BaPt4Al4 (I4/m), (100) surface, 8.7 Å film
functional: r2SCAN+SOC
remark: doubtful
density of electronic states g(E) within roughly 0.2 eV on either side of the Fermi level: 0.468 states/eV per atom

Fe3ZnAl4 (P4/mmm), neutral Al_Fe defect (site 1 of 3), 32-atom cell
functional: HSE12s
density of electronic states g(E) within roughly 0.4 eV on either side of the Fermi level: 0.227 states/eV per atom
spin polarization near E_F: -15.42 %
total magnetic moment per cell: 14.82 μ_B
maximum atom-resolved spin moment: 2.971 μ_B

ordered In0.5Ga0.5Sb (Pmc21), (110)-oriented surface, 15.4 Å film
functional: SevenNet-l3i5+D3(BJ) (machine-learned potential)
surface energy σ: 0.51 J m-2

Y5RhPd4 (P4/mmm), (101)-oriented surface, 10.1 Å film
functional: PET-OMAD-S (machine-learned potential)
surface energy σ: 1.38 J m-2

AgZnPO4 (I-4), Sn substituting for P, 1 in 5
functional: HSE06
theoretical width of the largest electronic gap close to E_F: 2.680 eV
theoretical energy of the lowest unoccupied state relative to the highest occupied state: 0.177 eV
total magnetic moment per cell: 1 μ_B
maximum atom-resolved spin moment: 0.126 μ_B

HfZrAsP (P-3m1)
functional: rev-vdW-DF2
density of electronic states g(E) within roughly 0.2 eV on either side of the Fermi level: 0.257 states/eV per atom

SrCd2As2 (P-3m1), Li_Cd defect, 1 in 12
functional: PBEsol
remark: doubtful
substitutional energy: -0.52 eV

NaO2Cl (C2/c), Se_Cl defect, 1 in 6
functional: HSE06
substitutional energy: -1.78 eV

W3VS7Se (Pm), neutral Vac_S defect (site 1 of 7), 24-atom cell
functional: r2SCAN+D3(BJ)
density of electronic states g(E) within roughly 0.4 eV on either side of the Fermi level: 0.204 states/eV per atom
spin polarization near E_F: -16.63 %
total magnetic moment per cell: 1.538 μ_B
maximum atom-resolved spin moment: 0.904 μ_B

CaLaFe2O6 (R32), neutral V_Fe defect, 40-atom cell, from the pure elements
functional: r²SCAN
remark: doubtful
formation energy: 3.78 eV

Sr3TiFe2O9 (P-3m1), neutral Sr vacancy (site 2 of 2), 45-atom cell
functional: r²SCAN
mean radial shift ⟨Δr⟩ of the defect's first neighbours (negative if inward): 0.073 Å
maximum change in position of a host atom: 0.141 Å

K6H4ClF (C2/m)
functional: r²SCAN
m_e*: 0.55 m_e

inverse Heusler Fe2CoGe, Zr_Co defect, 1 in 8
functional: SevenNet-l3i5 (machine-learned potential)
substitutional energy: 0.48 eV

Sc4BiTe2Se (P2/m), S_Se defect, 1 in 4
functional: LDA
density of electronic states g(E) within roughly 0.4 eV on either side of the Fermi level: 0.532 states/eV per atom

ordered SnS1.5Se0.5 (P-1), freestanding sheet, 2 layers
functional: rVV10
m_e*: 0.36 m_e

AgF2 (Pbcn), (010)-oriented surface, 5.3 Å film
functional: HSE06
theoretical min. direct gap: 0.569 eV
measured: bulk AgF2 (alpha-AgF2, Pbca): band gap = 2.2 eV (ceramic, spectroscopic ellipsometry)

CdHg2STe2 (Imm2), (100) surface, 6.7 Å film
functional: rev-vdW-DF2
EA: 4.55 eV

Ga2Al3N2P3 (P1), neutral V_P defect (site 1 of 3), 30-atom cell
functional: PBEsol
theoretical energy of the lowest unoccupied state relative to the highest occupied state: 0.000 eV

trirutile LiNbWO6, (100)-oriented surface, 4.7 Å film
functional: r2SCAN+rVV10
remark: doubtful: it includes the strain energy of another functional's geometry
surface energy σ: 1.00 J m-2

ordered Sr0.5Ca0.5Ag (P4/mmm), Sc_Sr defect, 1 in 8
functional: PBEsol
density of electronic states g(E) within roughly 0.4 eV on either side of the Fermi level: 0.672 states/eV per atom

CoCu (P3m1)
functional: optB86b-vdW
density of electronic states g(E) within roughly 0.4 eV on either side of the Fermi level: 0.738 states/eV per atom
spin polarization near E_F: -50.95 %
maximum atom-resolved spin moment: 1.617 μ_B

Nb4VMn5 (P4/mmm), (110) surface, 8.5 Å film
functional: r²SCAN
remark: doubtful
average nearest-neighbour interatomic distance: 2.590 Å
separation of the film's two opposite outermost atomic planes: 6.940 Å
closest atom–atom distance: 2.520 Å

Sr2ZnPBi (P21/m)
functional: r²SCAN
V/N: 31.1 Å3/atom

rock-salt InAs, Al_In defect, 1 in 16
functional: LDA
remark: doubtful
density of electronic states g(E) within roughly 0.4 eV on either side of the Fermi level: 0.546 states/eV per atom